First-principles data

CsSbTe2 [R-3m, #166]
functional: PET-OMAD-S+D3(BJ) (machine-learned potential)
bulk modulus: 32 GPa

Sr2CaSbBr2Cl [P4/mmm, #123]
functional: PET-OMAD-S (machine-learned potential)
bulk modulus: 31 GPa

ordered Ga0.4Al0.6P0.6As0.4 [Imm2, #44]
functional: PET-OMat-S (machine-learned potential)
bulk modulus: 73 GPa

Ni5Al2 [R-3m]
functional: EAM (force field)
bulk modulus: 118 GPa

Co2SnGe2 [P-3m1, #164]
functional: PET-OMat-S (machine-learned potential)
bulk modulus: 114 GPa

Na2SrMgBi2 [P-4m2, #115]
functional: PBEsol
bulk modulus: 20 GPa

BiPO4 [I4_1/a, #88]
functional: PET-OMAD-S (machine-learned potential)
bulk modulus: 143 GPa
experiment: BiPO4 (monazite-type monoclinic (phase II), P21/c): bulk modulus 101 GPa (300 K, high-pressure powder XRD)

ordered Ga0.5Al0.5BN2 [R3m, #160]
functional: PBEsol
bulk modulus: 252 GPa

Ti3CO8 [P1, #1]
functional: SevenNet-0 (machine-learned potential)
remark: doubtful: the cell is unstable against strain in DFT
bulk modulus: 29 GPa

TiSi3C4 [P3m1, #156]
functional: PBEsol
bulk modulus: 204 GPa

Ba2MgSeO6 [Fm-3m, #225]
functional: PBEsol
bulk modulus: 128 GPa

Hg5S2Te3 [R3m]
functional: Stillinger-Weber (force field)
bulk modulus: 49 GPa

K3HF2 [P-3m1, #164]
functional: PET-MAD-S 1.6 (machine-learned potential)
bulk modulus: 25 GPa

Mg3NF3 [Pm-3m]
functional: r2SCAN
bulk modulus: 123 GPa

Ga4AlInN2As4 [P1]
functional: PBEsol
bulk modulus: 85 GPa

ordered Sb2S0.5Se0.5Te2 [Cm, #8]
functional: SevenNet-0+D3(BJ) (machine-learned potential)
bulk modulus: 40 GPa